DFT results

We ran PBE on Lu<sub>6</sub>Mn<sub>15</sub>Fe<sub>8</sub> [Fm-3m] and found that its volume is 14.0 Å3/atom. When ScTaC<sub>2</sub> [R-3m] is calculated with PET-OMAD-S (machine-learned potential), the volume is 11.4 Å3/atom. When rutile-type SiO<sub>2</sub> (at 5 GPa) is calculated with PBEsol, the volume is 7.7 Å3/atom. Experiment gives SiO2 (P42/mnm) at ambient pressure a volume of 7.75 Å³/atom (diffraction). We ran r2SCAN+rVV10 on Si<sub>2</sub>SeCTe<sub>5</sub> [P3m1] and found that its volume is 24.6 Å3/atom. We ran SevenNet-l3i5 (machine-learned potential) on Al3NiN [Pm-3m] and found that its volume is 11.9 Å3/atom. We ran PBE on cristobalite-type BPO<sub>4</sub> [I-4] and found that its volume is 10.9 Å3/atom. Experiment gives it a volume of 10.38 Å³/atom (diffraction). When V<sub>2</sub>O<sub>5</sub> [I4/mmm] is calculated with PBEsol, the volume is 15.2 Å3/atom. In experiments on V2O5 (Pmmn), the volume is 12.80 Å³/atom (292 K, diffraction). When BaTi<sub>2</sub>O<sub>5</sub> [C2] is calculated with PBEsol, the volume is 12.6 Å3/atom. As measured, it has a volume of 12.70 Å³/atom (293 K, diffraction).